Calculated properties

Calculations on NiAu2CuSn2 (#71) (uniaxial strain ∥ [001]: +1.5%) with vdW-DF2 yield a computed bandgap of 0.00 eV.

With PBEsol, we obtain for BaSrBi2O2Se3 (Cm) (remark: doubtful) a static dielectric constant of 36.9.

With r2SCAN+SOC, we obtain for In2PdNi (P4/mmm) (+6.75% shear strain between [001] and [100]) a density of states within about 0.2 eV of the Fermi energy of 0.381 states/eV per atom, a mean Fermi velocity ⟨vF⟩ of 8.243 10⁵ m/s, a strain-induced change in total energy of 14.51 meV per atom and a tangential stress of 4.327 GPa.

Calculations on Ta2NbV3 (#166) with PBEsol yield a heat of formation of -0.03 eV per atom.

Calculations on MgRh3In2 (#164) with HSE06 yield a density of states within about 0.2 eV of the Fermi energy of 0.206 states/eV per atom.

With PBEsol, we obtain for 2H-silicon carbide (#186) (uniaxial strain ∥ [0001]: -4.5%) a min. optical phonon freq. at Γ (imag. as negative) of 250.4 1/cm, an average electronic part of the relative permittivity of 7.042, a directionally averaged long-wavelength refractive index of 2.654 and a signed birefringence (nε − nω) of 0.029. Measurements on unstrained SiC (2H, P63mc) find a refractive index of 2.6686 (at 500 nm). Measurements on unstrained SiC (P63mc) find an electronic permittivity of 6.51 (in the basal plane, long-wavelength limit of Cauchy fit to measured indices). Measurements on unstrained SiC (moissanite, P63mc) find a size of the birefringence of 0.043 (synthetic).

Calculations on Mg2CdZnSe4 (#8) with r2SCAN yield a static dielectric constant of 8.1.

With LDA, we obtain for CaSnSe2 (#166) a computed bandgap of 0.77 eV.

Calculations on BaPbI (#166) with MACE-MPA-0+D3(BJ) (machine-learned potential) yield a stiffness matrix element C44 of 7.64 GPa and a Poisson's ratio (Hill) of 0.257.

With mBEEF, we obtain for TiSiO4 (titanium orthosilicate) (#119) (remark: doubtful) a directionally averaged hole effective mass (harmonic mean) of 3.655 m₀.

Calculations on ZrP2 (P6/mmm) (on the lattice of ZrGa2) with HSE06 yield a computed bandgap of 0.00 eV.

With r2SCAN, we obtain for Au2HgSiS3Se (#8) a min. optical phonon freq. at Γ (imag. as negative) of 17.08 1/cm.

With PBEsol+D3(BJ), we obtain for CsRbLi4BiSb (#25) (external pressure of 4 GPa) an atomic volume of 24.4 Å³ per atom.

With r2SCAN, we obtain for AgLaO2 (#166) an atomic volume of 19.4 Å³ per atom.

With r2SCAN, we obtain for CdZn2S2Se (#119) (external pressure of 2 GPa) a dilatation ΔV/V of -2.731 %.

Calculations on SbNO (I212121) with PBEsol yield a bulk modulus B0 of 21 GPa.